DFT results

| compound | symmetry | system | theory | remark | result | measured |
|---|---|---|---|---|---|---|
| CO2 | Pbcn | under 1 GPa | MACE-MPA-0+D3(BJ) (machine-learned potential) | - | V/N 15.2 A^3/atom | CO2 (Pa-3) at ambient pressure: volume = 14.82 Å³/atom (150 K, diffraction) |
| CdSnZn2Te4 | I-4 | - | HSE06 hybrid DFT | - | onset energy of strong light absorption (abs. coeff. 10/μm) 1.859 eV; power reflection coefficient at 589 nm 41.91 %; index of refraction at 589 nm 3.887; k (589 nm) 1.698; index of refraction at 193 nm 1.320; k (193 nm) 2.207 | - |
| Co2NiAl3 | P3m1 | - | DFT (PBEsol) | - | density 5.585 g/cm3; mean nearest-neighbour distance 2.472 angstrom; lattice parameter a 2.664 angstrom; lattice parameter c 12.46 angstrom; mean distance d_avg of the 12 nearest atoms from the Ni site 2.562 angstrom | - |
| Mg2AgAuS4 | Cmmm | - | MS1 | - | calculated electronic band gap 0.35 eV | - |
| TaTi5Co2 | P-4m2 | - | r2SCAN meta-GGA | - | V/N 14.9 A^3/atom | - |
| C5FeO5 | C2/c | - | rVV10 | - | lowest q = 0 optical phonon frequency ν_opt (minus sign if imaginary) 33.73 cm-1 | - |
| L10 TiAl | - | uniaxial [110] strain of +1.5% | DFT-LDA | - | lowest q = 0 optical phonon frequency ν_opt (minus sign if imaginary) 266.0 cm-1 | - |
| Ba2Fe2O5 | P4/mmm | - | HSE06 hybrid DFT | not the ground state; doubtful: it includes the strain energy of another functional's geometry | formation energy from the elements -2.16 eV atom⁻¹ | - |